Simulation summary

AsGaInSb [P3m1], +1.5% biaxial strain in (11-20), no Poisson relaxation by DFT-PBEsol => lowest optical phonon at the zone centre (negative if imaginary) 26.42 cm⁻¹
TiRuNiZn intermetallic [Pmmm], in the ScRuNiZn lattice by DFT-PBEsol => magnetic moment 0.00 μB per atom
CsLiMnTe2 (cesium lithium manganese telluride) [I-4m2], under biaxial strain of -1.6% in the (001) plane by SevenNet-0 (machine-learned potential) (remark: not the ground state) => lowest optical phonon at the zone centre (negative if imaginary) 32.51 cm⁻¹
potassium hexafluorotantalate (KTaF6) [R-3m], in the TlTaF6 lattice by DFT-PBEsol (remark: without LO-TO splitting) => highest zone-center phonon 673 cm⁻¹
TaVO5 [P-1] by DFT-PBEsol => formation energy -2.57 eV per atom
LiBeAs (lithium beryllium arsenide) [P4/nmm], under biaxial strain of -3% in the (100) plane by PET-OMat-S (machine-learned potential) => energy relative to the unstrained cell 11.82 meV/atom, mean in-plane stress, positive in tension -4.558 GPa
Al4P3Sb [Amm2], -1% uniaxial strain along [100] by vdW-DF3-opt2 => energy relative to the unstrained cell 0.802 meV/atom, uniaxial stress, positive in tension -1.125 GPa
ScAgHfS4 (scandium silver hafnium sulfide) [Imma] by DFT-r2SCAN => electron effective mass 0.35 electron masses
K4AuCl3 (potassium gold chloride) [Pm-3m] by MACE-MPA-0 (machine-learned potential) => shear modulus (Hill average) 8.18 GPa, Young's modulus (Hill average) 21.30 GPa, elastic constant C11 34.05 GPa, elastic constant C12 9.95 GPa, elastic constant C44 6.28 GPa, Poisson's ratio (Hill average) 0.303
BeZn3Se4 (beryllium zinc selenide) [Pm], +2.4% biaxial strain in (010), no Poisson relaxation by SevenNet-l3i5 (machine-learned potential) => energy relative to the unstrained cell 10.81 meV/atom, mean in-plane stress, positive in tension 3.100 GPa
antifluorite lithium telluride, under biaxial strain of -1.5% in the (001) plane by PBEsol+D3(BJ) (remark: without LO-TO splitting) => highest zone-center phonon 348 cm⁻¹
AlGeO3 [P-31m] by DFT-PBEsol => static dielectric constant 8.6
CIn2N2O2 [P6_3/mmc] by SevenNet-l3i5 (machine-learned potential) => elastic constant C44 18.98 GPa, Poisson's ratio (Hill average) 0.433, longitudinal speed of sound in a polycrystal 4.843 km/s, transverse speed of sound in a polycrystal 1.669 km/s, elastic Debye temperature 240.1 K
Al2Y intermetallic [I4/mmm] by revTPSS => volume 20.7 Å³ per atom
KBSiS4 [I-4] by SevenNet-l3i5 (machine-learned potential) (remark: without LO-TO splitting) => highest zone-center phonon 573 cm⁻¹
In4AlSb5 [R3m] by DFT-HSE06 => volume 33.9 Å³ per atom
CsInW2O8 [P-3m1], -1% biaxial strain in the (10-10) plane by HSE06+BSE => binding energy of the lowest direct exciton 2.347 eV, energy of the lowest bright exciton 4.594 eV, refractive index at 589 nm with excitons 1.771
Sn2Se3 [P-3m1] by DFT (LDA) => formation energy -0.42 eV per atom
GaAl2As3 (gallium aluminum arsenide) [P3m1], under biaxial strain of +1% in the (10-10) plane by DFT-PBEsol => volume 23.2 Å³ per atom
rock-salt silver bromide by DFT-HSE06 => volume 24.8 Å³ per atom; vs experiment: volume = 24.07 Å³/atom (diffraction)
LaZnAl intermetallic [Ima2] by DFT-r2SCAN => lattice constant a 4.711 Å, lattice constant b 7.591 Å, lattice constant c 7.744 Å, density 5.547 g/cm³, mean distance to the nearest neighbour 2.821 Å
Sn2Si [Imma] by DFT-PBEsol => volume 29.0 Å³ per atom
LaOsSi3 (lanthanum osmium silicide) [I4mm], under biaxial strain of -3% in the (001) plane by DFT-HSE06 => density of states within about 0.2 eV of the Fermi level 0.308 states/eV per atom, energy relative to the unstrained cell 25.45 meV/atom, mean in-plane stress, positive in tension -7.708 GPa
CNTiV [R3m] by DFT-r2SCAN => resistivity times mean free path, ρλ (in the basal plane) 8.075 10⁻¹⁶ Ω m², resistivity times mean free path, ρλ (along c) 14.69 10⁻¹⁶ Ω m²